* KNa₂VO₄ (I4̄2m): HSE06 computed band gap 5.55 eV
* Mg₂Cu₃Zn (R3̄m): PBE computed band gap 0.00 eV
* P₂TeO₇ (P2₁): HSE06 computed band gap 5.59 eV
* tetragonal PbWO₄: PBE computed band gap 3.41 eV; vs measured: band gap 4.7 eV (thermoluminescence and photocurrent)
* Ca₂BiNbO₆ (R3): HSE06 computed band gap 4.02 eV
* PtSeBr (C2/m): HSE06+D3 computed band gap 1.88 eV
* Cs₂Mn₃Cl₈ (C2/m): r2SCAN+U+rVV10 computed band gap 4.07 eV
* Hf₂Al₃C₄ (P3m1): r2SCAN computed band gap 0.00 eV
* PbSc₂Se₄ (Cmcm): HSE06 computed band gap 1.42 eV
* TlAlSi₂Te₆ (P1): HSE06 computed band gap 2.04 eV
* Cu₂MgTe₂ (P3̄m1): HSE06 computed band gap 1.01 eV
* TlMnBr₄ (R3̄): r2SCAN computed band gap 0.81 eV
* LiGdW2B6 (Pm): r2SCAN computed band gap 0.00 eV
* RbAuSe (Cmcm), start: r²SCAN: GW (G0W0@r2SCAN) computed band gap 3.39 eV
* KMgBi (P4/nmm): PBE computed band gap 0.40 eV; vs measured: band gap 0.02 eV (single crystal, 5.2 K, scanning tunnelling spectroscopy)
* PtIBr (P21/c): HSE06 computed band gap 2.31 eV
* TlAg₄CuSe₃ (Aem2): HSE06 computed band gap 0.50 eV
* CeOF2 (P63/mmc): r2SCAN computed band gap 2.03 eV
* CoSn₂ (I4/mcm): r2SCAN computed band gap 0.00 eV
* BeP₂O₆ (P6₂22): DD-r2SCANH computed band gap 12.38 eV
* LiNi₃B₂ (P6₂22): PBE computed band gap 0.00 eV
* RbICl2 (R-3m): r2SCAN+rVV10 computed band gap 2.30 eV
* CaCdCl₂F₂ (P4mm): HSE06 computed band gap 4.39 eV
* Cs₅AuSe₃ (Cccm): r2SCAN+rVV10 computed band gap 1.60 eV